Simulation summary

crystal; symmetry; system; theory; remark; result; experimental value
BiKSSe; P2/m, no. 10; -; DFT-HSE06; -; calculated E_gap 1.9 eV; -
C₆H₃Cl₂NO₂; P2₁/m, no. 11; at 6 GPa; PET-OMat-S+D3(BJ) (machine-learned potential); -; mean atomic volume 10 Å^3/atom; C6H3Cl2NO2 (P21/m) at ambient pressure: volume 13.26 Å³/atom (293 K, diffraction)
PbAl₂MgO₆; R3, no. 146; -; DFT-PBEsol; -; "lowest zone-centre optic mode frequency (negative when imaginary) 165.6 cm-1; average electronic part of the relative permittivity 4.654; n_∞ (orientational average) 2.157"; -
RuCaO₄; I4₁/amd, no. 141; -; mBEEF; -; magnetic moment per atom 0.0 μB per atom; -
BiTi₂Sc₂Sb; I4mm, no. 107; -; SevenNet-0 (machine-learned potential); -; mean atomic volume 22 Å^3/atom; -
ZnCa; Cmcm, no. 63; [100]–[010] shear strain: +3.6%; BEEF-vdW; -; "mean density of states in a window of roughly ±0.2 eV centred on E_F 0.832 states/eV per atom; ΔE vs. the undeformed cell 1.613 meV per atom; shear stress σ_s 0.524 GPa"; -
NiAs-type magnesium telluride; -; uniaxially strained by -0.5% along [1-100]; SCAN0; -; calculated E_gap 2.5 eV; unstrained MgTe (zincblende, F-43m): band gap 3.4 eV (direct, low temperature)
Zn₂HgCdTe₄; Pm, no. 6; -; DFT-PBEsol; -; "direction-averaged hole mass m_h (harmonic mean) 0.110 m0; polycrystalline shear modulus in the Voigt-Reuss-Hill approximation 18.35 GPa; isotropic Young's modulus in the Voigt–Reuss–Hill (VRH) scheme 48.54 GPa; Voigt-Reuss-Hill Poisson ratio ν_VRH 0.323; speed of sound (longitudinal, polycrystalline) 3.312 km/s"; -
Ga₃Al₅N₄As₄; Cm, no. 8; -; PET-MAD-S 1.6 (machine-learned potential); without LO-TO splitting; highest-frequency Γ mode without LO–TO splitting 613 cm-1; -
Cd₃PbSeTe₃; Pmm2, no. 25; -0.5% isotropic strain within the (001) plane; WC; -; average electron effective mass 0.25 m0; -
Al₃Ga₄Sb₄As₃; R3m, no. 160; -; PET-OMAD-S (machine-learned potential); without LO-TO splitting; highest-frequency Γ mode without LO–TO splitting 351 cm-1; -
Zn₅Hg₂S₅Se₂; R3m, no. 160; -; Stillinger-Weber (force field); -; "polycrystalline shear modulus in the Voigt-Reuss-Hill approximation 29.08 GPa; isotropic Young's modulus in the Voigt–Reuss–Hill (VRH) scheme 77.89 GPa; elastic stiffness c11 121.3 GPa; elastic stiffness c12 59.41 GPa; elastic stiffness c13 58.59 GPa; elastic stiffness c33 131.2 GPa"; -
Pb₃PdBa; I4mm, no. 107; -; DFT-PBEsol; -; "polycrystalline shear modulus in the Voigt-Reuss-Hill approximation 16.36 GPa; isotropic Young's modulus in the Voigt–Reuss–Hill (VRH) scheme 44.56 GPa; elastic stiffness c11 75.25 GPa; elastic stiffness c12 39.76 GPa; elastic stiffness c13 44.92 GPa; elastic stiffness c33 73.24 GPa"; -
GeS (germanium(II) sulfide); Imm2, no. 44; -; v2-sregTM; doubtful: the gap is so narrow that the bands may be crossed or inverted; calculated E_gap 0.1 eV; GeS (Pnma): band gap 1.8 eV (300 K)
VTeS; P2/m; spins ferromagnetic; HSE06+D3(BJ); -; calculated E_gap 0.0 eV; -
C₂H₇N₃O₂; P-1, no. 2; -1.2% isotropic strain within the (010) plane; MACE-MPA-0+D3(BJ) (machine-learned potential); -; "ΔE vs. the undeformed cell 0.327 meV per atom; average in-plane stress (tensile positive) -0.524 GPa"; -
CuAlTe2; I-42d; -0.75% uniaxial strain along [001]; DFT-PBEsol; -; "direction-averaged hole mass m_h (harmonic mean) 0.239 m0; ΔE vs. the undeformed cell 0.217 meV per atom; uniaxial stress σ (positive in tension) -0.328 GPa"; -
Mo₃NbHf₂; R-3m, no. 166; -; DFT-r2SCAN; -; mean atomic volume 18 Å^3/atom; -
FeS (iron monosulfide); P6₃/mmc, no. 194; -; DFT-r2SCAN; doubtful: a missing or small moment may come from starting with too little spin, or none; mean atomic volume 12 Å^3/atom; FeS (P-62c): volume 15.10 Å³/atom (diffraction)
GaBP₂; P-4m2, no. 115; -; DFT-PBEsol; doubtful: the gap is so narrow that the bands may be inverted; direction-averaged hole mass m_h (harmonic mean) 0.237 m0; -
NbZr₂HfO₈; I4/mmm, no. 139; -; MACE-MPA-0 (machine-learned potential); without LO-TO splitting; highest-frequency Γ mode without LO–TO splitting 641 cm-1; -
BiIrTi₆; Pm-3, no. 200; at 1.5 GPa; DFT-r2SCAN; -; mean atomic volume 17 Å^3/atom; -
1T-moly disulfide; -; at 2 GPa; PBEsol+DMFT; -; "maximum long-time d-shell magnetic moment in the paramagnetic phase 0.081 Bohr magnetons; largest instantaneous d-shell magnetic moment 1.764 Bohr magnetons; m*/m_band 1.092"; -
AlGd₂SmN; P4/mmm, no. 123; -; DFT-HSE06; -; magnetic moment per atom 3.9 μB per atom; -
MoSeTe; Pm, no. 6; -; r²SCAN+D3(BJ); -; E_form -0.4 eV per atom; -
Zn₆HgSe₇; R3m, no. 160; -; DFT-HSE06; -; bulk modulus 60 GPa; -
β-bismuth(I) iodide; -; -; rev-vdW-DF2; -; E_form -0.5 eV per atom; formation enthalpy -13.33 kcal/mol (298 K)
CdRbK₃P₂; R3m, no. 160; -; DFT-r2SCAN; -; E_form -0.5 eV per atom; -
C6H28N6S6Pb2; P-1; -; MACE-MPA-0 (machine-learned potential); -; E_form -0.3 eV per atom; -
In₈RhLa₂; P4/mmm, no. 123; [001]–[110] shear strain: +1.5%; DFT-r2SCAN; -; "mean density of states in a window of roughly ±0.4 eV centred on E_F 0.395 states/eV per atom; ΔE vs. the undeformed cell 0.646 meV per atom; shear stress σ_s 0.535 GPa"; -
vacancy-ordered double perovskite Rb₂SeBr₆; -; uniaxially strained by -1.2% along [111]; SevenNet-l3i5 (machine-learned potential); -; "ΔE vs. the undeformed cell 0.225 meV per atom; uniaxial stress σ (positive in tension) -0.169 GPa"; -
Cd₄MgSe₅; I-4, no. 82; -; DFT-PBEsol; -; bulk modulus 51 GPa; -